Computed values

InMnGaF<sub>6</sub> (P312, trigonal), (0001) plane strained biaxially by -1.5% | GW (G0W0 from r2SCAN) | calculated band gap 6.0 eV
AlP (P-6m2, hexagonal) | BLYP | calculated band gap 0.0 eV [experiment: AlP (zincblende, F-43m): band gap = 2.42 eV (300 K, indirect)]
ScTe (P-6m2, hexagonal) | hybrid DFT (HSE06) | calculated band gap 0.0 eV
ordered LaIn<sub>0.5</sub>Al<sub>0.5</sub> (Fm-3m, cubic) | N12-SX | calculated band gap 0.0 eV
CsCl-type FeSi, at p = 3 GPa | hybrid DFT (HSE06) | calculated band gap 0.0 eV [experiment: FeSi (P213) at ambient pressure: band gap = 0.04 eV (approximate, correlated semiconductor, low-temperature gap)]
CuCNSe (R3m, rhombohedral), in the unit cell of CuCNS | GW (G0W0 from HSE06) | calculated band gap 3.4 eV
Ga3Al3TeSe2S3 (P31m), -1% biaxial strain in the (0001) plane | DSH+SOC | calculated band gap 2.3 eV
antifluorite Mg<sub>2</sub>Si, [001] axis strained uniaxially by -1.2% | TASK | calculated band gap 0.7 eV [experiment: unstrained Mg2Si (Fm-3m): band gap = 0.77 eV (extrapolated to 0 K)]
WCoCu (Imm2, orthorhombic) | WC | calculated band gap 0.0 eV
LaInCN<sub>2</sub>O<sub>2</sub> (P3m1, trigonal), in the unit cell of LaYCN<sub>2</sub>O<sub>2</sub> | PBE0 | calculated band gap 3.9 eV
ilmenite-type MgSnO3 (R-3) | BLYP | calculated band gap 2.0 eV [experiment: MgSnO3 (phase not stated): optical gap = 3.38 eV (film, direct allowed, spray-deposited from 1:1 Mg:Sn solution, annealed at 500 C, Tauc plot)]
Pd<sub>3</sub>TeS<sub>3</sub>Se<sub>2</sub> (P3m1, trigonal), in the unit cell of Pt<sub>3</sub>TeS<sub>3</sub>Se<sub>2</sub> | r2SCAN+D3(BJ) | calculated band gap 0.0 eV
Mg<sub>2</sub>CdSc<sub>6</sub>In<sub>3</sub> (C2/m, monoclinic), ε<sub>biax</sub> = +2.4% in the (100) plane, all other strains zero | HISS | calculated band gap 0.0 eV
LaBiO<sub>2</sub>S (P3m1, trigonal) | DFT (r2SCAN) | calculated band gap 2.9 eV
SrAg<sub>2</sub>Ga<sub>2</sub> (I4/mmm, tetragonal) | hybrid DFT (HSE06) | calculated band gap 0.0 eV
K<sub>3</sub>AuC<sub>4</sub>N<sub>4</sub> (R3c, rhombohedral) | hybrid DFT (HSE06) (remark: doubtful: the cell isn't fully relaxed) | calculated band gap 5.8 eV